First-principles data

Task: estimate the rev-vdW-DF2 result for Mo3VS2Te6 in Pmm2.
Answer: formation energy -0.42 eV per atom

Q: What does LAK give for Rb2CrF6 in Fm-3m?
A: The formation energy is -3.05 eV per atom.

Q: What does PBEsol give for B2 RuTi in Pm-3m?
A: The formation energy is -0.74 eV per atom.
Experimentally, it has a formation enthalpy of -154 kJ/mol, or -0.7981 eV/atom (calorimetry).

Q: What does AM05 give for NiBiP in Pca2_1 (remark: doubtful: it includes the strain energy of another functional's geometry)?
A: The formation energy is -0.14 eV per atom.

Q: What does LDA give for a two-dimensional (2D) nanosheet of Al3BN4?
A: The formation energy is -1.00 eV per atom.

Q: What does PET-MAD-S 1.6+D3(BJ) (machine-learned potential) give for Na3AsSe4 in P-421c?
A: The formation energy is -0.88 eV per atom.

Task: estimate the PBEsol result for In2Al4Ga2As5N3 in Pm.
Answer: formation energy -0.30 eV per atom

Task: estimate the PBE+D3(BJ) result for In2GaAlSb3As in Amm2.
Answer: formation energy -0.11 eV per atom

Task: estimate the PBE+D3(BJ) result for a two-dimensional (2D) nanosheet of Hf2ZrS3Se3 in Cm (1L).
Answer: formation energy -1.42 eV per atom

Task: estimate the PET-OMAD-S (machine-learned potential) result for ScInN2 in P3m1.
Answer: formation energy -0.91 eV per atom

Q: What does r²SCAN give for Pt6Se5STe6 in P31m (remark: doubtful: it includes the strain energy of another functional's geometry)?
A: The formation energy is -0.39 eV per atom.

Q: What does PBE give for In2GaAlO6 in Cm (remark: doubtful: it includes the strain energy of another functional's geometry)?
A: The formation energy is -1.83 eV per atom.

Task: estimate the LDA result for ZrO2 in P42/nmc (remark: doubtful: it includes the strain energy of another functional's geometry).
Answer: formation energy -3.86 eV per atom
In the lab, ZrO2 (baddeleyite, P21/c) shows a formation enthalpy of -258.2 kcal/mol.

Q: What does PBEsol give for a two-dimensional (2D) nanosheet of HgGeCl6?
A: The formation energy is -0.78 eV per atom.

Task: estimate the SCAN result for GeHfN2O in Cm (remark: doubtful: it includes the strain energy of another functional's geometry).
Answer: formation energy -1.47 eV per atom

Q: What does PET-OMat-S (machine-learned potential) give for Cr2Te3 in R-3?
A: The formation energy is -0.21 eV per atom.

Q: What does PBEsol give for CoWP in Pnma?
A: The formation energy is -0.56 eV per atom.

Q: What does PBEsol give for TaV3Zr4C4N4 in P3m1?
A: The formation energy is -0.70 eV per atom.

Q: What does r²SCAN give for SnSi4Ge2C3 in Cm (remark: doubtful: it includes the strain energy of another functional's geometry)?
A: The formation energy is 0.24 eV per atom.

Task: estimate the PET-OMAD-S (machine-learned potential) result for CdZn5TeS2Se3 in Cm.
Answer: formation energy -0.62 eV per atom

Q: What does r²SCAN give for Hf2CN in C2/m (remark: doubtful: it includes the strain energy of another functional's geometry)?
A: The formation energy is -1.45 eV per atom.

Q: What does LDA give for SnGe3 in P-3m1 (remark: doubtful: it includes the strain energy of another functional's geometry)?
A: The formation energy is 0.07 eV per atom.

Q: What does PET-OMAD-S+D3(BJ) (machine-learned potential) give for GaAlN2 in Pmn21?
A: The formation energy is -1.12 eV per atom.

Q: What does MACE-MPA-0+D3(BJ) (machine-learned potential) give for 3R-ZnIn2S4?
A: The formation energy is -0.67 eV per atom.

Task: estimate the SevenNet-l3i5 (machine-learned potential) result for W2Ag in P-3m1.
Answer: formation energy 0.74 eV per atom

Q: What does SevenNet-0 (machine-learned potential) give for TiSe2O6 in P2_1/c?
A: The formation energy is -1.57 eV per atom.

Q: What does PBE give for Sc3InGaN5 in Cm?
A: The formation energy is -1.04 eV per atom.

Task: estimate the r²SCAN result for TiMo3N2 in Imm2.
Answer: formation energy -0.69 eV per atom

Q: What does PBE give for NbAsO5 in Pnma?
A: The formation energy is -1.95 eV per atom.

Q: What does PBEsol give for TiMoGeSi3 in C2?
A: The formation energy is -0.53 eV per atom.

Task: estimate the r²SCAN result for SnSiO4 in Pnc2 (remark: doubtful: it includes the strain energy of another functional's geometry).
Answer: formation energy -2.27 eV per atom

Task: estimate the rev-vdW-DF2 result for a two-dimensional (2D) nanosheet of HfSn2S5Se in Cm (1L) (remark: doubtful: it includes the strain energy of another functional's geometry).
Answer: formation energy -0.73 eV per atom